Compound & Space group & Functional & Remark & E_form [eV per atom] & measured \\
\hline
Ag2Ga2S3Te & P3m1 & LDA & - & -0.1 & - \\
ZnAg2SiS2TeSe & Cm, monoclinic & r2SCAN & - & -0.4 & - \\
TaMo2Si2C5 & P3m1 & LDA & - & 0.2 & - \\
AgRb3O2 & Ibam, orthorhombic & r2SCAN+D3(BJ) & doubtful: it includes the strain energy of another functional's geometry & -1.0 & - \\
Hf2H4Se3S & Cm, monoclinic & rVV10 & - & -0.8 & - \\
Tl2YLaTe4 & P2/m, monoclinic & PBEsol & - & -1.1 & - \\
GaYN2 & P3m1, trigonal & PET-OMat-S (machine-learned potential) & - & -0.9 & - \\
Sc2AsSe & P4/mmm, tetragonal & PBEsol & - & -1.6 & - \\
Au2AgSb2Sn & P-4m2, tetragonal & HSE06 & - & 0.0 & - \\
zircon-type HfSiO4 & - & PBEsol & - & -3.2 & formation enthalpy = -2050 kJ/mol (powder, 298 K, drop solution calorimetry) \\
Ga3B2As5 & Imm2 & HSE06 & - & -0.2 & - \\
AlMoTi2N2 & Imm2, orthorhombic & PET-MAD-S 1.6 (machine-learned potential) & - & -1.0 & - \\
Cs2HOCl & P21/m & r2SCAN+D3(BJ)-ATM & - & -1.8 & - \\
CaYCdAg & F-43m & r2SCAN & - & -0.3 & - \\
CdRuCaH6 & Cm, monoclinic & PET-OMAD-S+D3(BJ) (machine-learned potential) & - & -0.4 & - \\
In3NO3 & R-3m & r2SCAN+rVV10 & - & -1.4 & - \\
Al3GaPAs2Sb & P1 & PBEsol & - & -0.3 & - \\
Zr8CuAgGa2 & P422 & SG4 & - & -0.3 & - \\
Zn3HgSTe3 & Amm2, orthorhombic & r2SCAN & - & -0.5 & - \\
AlAu2 & Cmc21, orthorhombic & HSE06 & - & -0.3 & AlAu2 (phase not stated): formation enthalpy = -25 kcal/mol, or -0.361 eV/atom (298 K) \\
ZnNiRuY2 & Imm2, orthorhombic & HSE06 & - & -0.5 & - \\
CrV3 & P4/mmm, tetragonal & SevenNet-l3i5 (machine-learned potential) & - & -0.1 & - \\
TiZrGe & I4/mmm, tetragonal & SevenNet-l3i5 (machine-learned potential) & - & -0.8 & - \\
InW2Si3 & P4mm, tetragonal & PBEsol & - & -0.1 & - \\
In2La3Si & P-3m1, trigonal & r2SCAN & - & -0.6 & - \\
RuMoTi2 & Fm-3m, cubic & LDA & - & -0.4 & - \\
CaLiSeCl & R3m, rhombohedral & PET-OMAD-S (machine-learned potential) & - & -1.7 & - \\
GaInAsBi & P3m1, trigonal & LAK & doubtful: it includes the strain energy of another functional's geometry & -0.2 & - \\
TiPtPd2 & Cmcm & PBEsol & - & -0.8 & - \\
InGa3P3Bi & R3m, rhombohedral & HSE06 & - & -0.3 & - \\
Al4SbAs3 & P21 & r2SCAN & - & -0.4 & - \\
Al2In2AsSb3 & R3m, rhombohedral & optB86b-vdW & doubtful: it includes the strain energy of another functional's geometry & -0.1 & - \\